Crystal & Symmetry & System & Theory & Remark & Result & experiment \\
\hline
Fe$_5$Eu$_3$O$_{12}$ garnet & - & - & r2SCAN+U & - & elastic tensor component C$_{33}$ 257 GPa; elastic tensor component C$_{44}$ 69.7 GPa; elastic tensor component C$_{66}$ 69.7 GPa & C44 = 76.2 GPa (garnet) \\
SrB4O7 & Pmn21 & - & revPBE+D3 & - & ΔH$_f$ -2.57 eV/atom & formation enthalpy = -3332.6 kJ/mol (orthorhombic, 298 K) \\
jacobsite (Fe$_2$MnO$_4$) & - & - & revPBE+D3 & D3 may have made this false & V/N 10.7 Å3/atom & volume = 10.96 Å³/atom (diffraction) \\
orthorhombic LaInO3 & Pnma & - & r²SCAN & - & a-axis lattice constant 5.956 angstrom; b 8.255 angstrom; c-axis length 5.742 angstrom & a = 5.938, b = 8.214, c = 5.723 Å (295 K, X-ray diffraction, on the paper's own axes) \\
rutile SnO$_2$ & P4$_2$/mnm & - & r²SCAN & - & bulk modulus 206 GPa & bulk modulus = 212.3 GPa (adiabatic) \\
KEuGeS4 & P21 & - & r2SCAN0 & - & computed E$_{gap}$ 2.07 eV & band gap = 1.71 eV (monoclinic) \\
CsGeB3O7 & Pna21 & - & rVV10 & - & a-axis lattice constant 9.607 angstrom; b 9.744 angstrom; c-axis length 7.064 angstrom & a = 9.542, b = 9.823, c = 7.009 Å (293 K, diffraction, on the paper's own axes) \\
Ga$_5$Y$_3$O$_{12}$ & Ia$\bar{3}$d & - & RPBE & - & computed minimum direct energy gap 3.31 eV & band gap = 6.6 eV (garnet, 298 K) \\
IrAs3 & Im-3 & - & r²SCAN & - & G$_{iso}$ 97.3 GPa; polycrystalline elastic modulus E 238 GPa; Poisson's ratio of a randomly oriented polycrystal 0.224; elastic tensor component C$_{11}$ 285 GPa; elastic tensor component C$_{12}$ 72.8 GPa; elastic tensor component C$_{13}$ 72.8 GPa & - \\
spinel Rh$_2$CuS$_4$ & Fd$\bar{3}$m & - & HSE06+D3 & - & T$_{Debye}$ 281 K & - \\
hexagonal WC & P-6m2 & - & PBE & - & longitudinal wave velocity v$_l$ 7.02 km s⁻¹; v$_T$ 4.27 km s⁻¹; T$_{Debye}$ 638 K & longitudinal speed of sound = 7.04 km/s (ceramic, hot-pressed, 2.8 wt% W2C, about 1% porosity), transverse speed of sound = 4.18 km/s (ultrasonic), Debye temperature = 621 K (calorimetric, per gram-atom of alloy, low-temperature heat capacity) \\
cubic Dy$_2$O$_3$ & - & - & r2SCAN0 & - & a-axis lattice constant 10.562 angstrom & a = 10.67 Å (cubic) \\
AlNiY & P$\bar{6}$2m & - & PET-OMat (a learned potential that was trained on PBE), at its own relaxed structure and not DFT's & - & V/N 18.1 Å3/atom & - \\
rutile ZnF$_2$ & P4$_2$/mnm & - & PBE0 & the highest of several in any direction & ω$_{LO}$(Γ) 495 1/cm & - \\
marcasite-type FeSe2 & Pnnm & - & rVV10 & - & magnetic moment 0.00 μB/atom & - \\
fangite (Tl$_3$AsS$_4$) & - & on the r2SCAN+rVV10 structure & DD-RSH-CAM with spin-orbit coupling & - & computed E$_{gap}$ 2.36 eV & band gap = 1.8 eV \\
alpha-IrLi$_2$O$_3$ & C2/m & - & HSE06+D3 & in its own antiferromagnetic order & magnetic moment 0.00 μB/atom & - \\
MgLiPO$_4$ & Pnma & - & BLYP & - & clamped-ion dielectric permittivity ε(∞) 2.64 & - \\
Fe$_2$Ca$_2$O$_5$ & Pnma & - & PBE0 & - & computed minimum direct energy gap 4.13 eV & - \\
cubic perovskite ZrCaO$_3$ & - & - & revTPSS & - & V/N 14.0 Å3/atom & volume = 12.99 Å³/atom (diffraction) \\
Ti$_4$Sm$_2$BaO$_{12}$ & Pm & on the r2SCAN+rVV10 structure & r²SCAN & of the electrons alone, at long wavelengths & refractive index (RI) 2.35; linear birefringence 0.0632 & - \\
orthorhombic RhLaO$_3$ & - & on the r2SCAN structure & DD-r2SCANH with spin-orbit coupling & - & computed minimum direct energy gap 1.74 eV & band gap = 1.6 eV \\
NbI5 & P-1 & on the r2SCAN+rVV10 structure & LAK & - & computed E$_{gap}$ 0.93 eV & NbI5 (phase not stated): band gap = 1.0 eV \\
hexagonal Mn$_5$Si$_3$ & P6$_3$/mcm & - & OFR2 & - & ΔH$_f$ -0.34 eV/atom & formation enthalpy = -231 kJ/mol (298 K) \\
delta-MoN & P6$_3$mc & - & r²SCAN & - & G$_{iso}$ 202 GPa; polycrystalline elastic modulus E 510 GPa; Poisson's ratio of a randomly oriented polycrystal 0.263; elastic tensor component C$_{11}$ 550 GPa; elastic tensor component C$_{12}$ 250 GPa; elastic tensor component C$_{13}$ 224 GPa & shear modulus = 190 GPa (ultrasonic sound velocities) \\
rock-salt SnTe & Fm$\bar{3}$m & - & B3LYP & - & V/N 34.8 Å3/atom & volume = 31.55 Å³/atom (diffraction) \\
Cu$_2$PbO$_2$ & C2/c & - & r2SCANh & - & a-axis lattice constant 8.156 angstrom; b 8.371 angstrom; c-axis length 5.979 angstrom; β angle 132.43 ° & a = 8.223, b = 8.289, c = 6.015 Å (diffraction, on the paper's own axes) \\
Mn$_2$CaO$_4$ & Pbcm & - & vdW-DF-cx & - & Mn spin moment 3.01 Bohr magnetons & ordered moment = 3.6 μB (orthorhombic, for Mn, 4.2 K) \\
BiTaO4 & Pnna & on the r2SCAN structure & HISS & - & computed E$_{gap}$ 5.09 eV & BiTaO4 (P-1): band gap = 2.77 eV (powder, UV-visible diffuse reflectance) \\
α-Mo$_3$Bi$_2$O$_{12}$ & - & - & revPBE+D3 & D3 may have made this false; it relaxed far from the starting structure & clamped-ion dielectric permittivity ε(∞) 5.27 & - \\
ZrRb$_2$F$_6$ & P$\bar{3}$m1 & - & PBE0 & - & V/N 18.1 Å3/atom & volume = 17.60 Å³/atom (diffraction) \\
sodium beta-alumina (Al$_{11}$NaO$_{17}$) & - & - & BEEF-vdW & - & G$_{iso}$ 68.0 GPa; polycrystalline elastic modulus E 177 GPa; Poisson's ratio of a randomly oriented polycrystal 0.304; elastic tensor component C$_{11}$ 313 GPa; elastic tensor component C$_{12}$ 127 GPa; elastic tensor component C$_{13}$ 62.1 GPa & Young's modulus = 210 GPa (beta alumina, ceramic, nominal composition), Poisson's ratio = 0.25 (beta alumina, ceramic, nominal composition), C11 = 338 GPa (beta alumina, single crystal, inelastic neutron scattering), C12 = 143 GPa (beta alumina, single crystal, inelastic neutron scattering) \\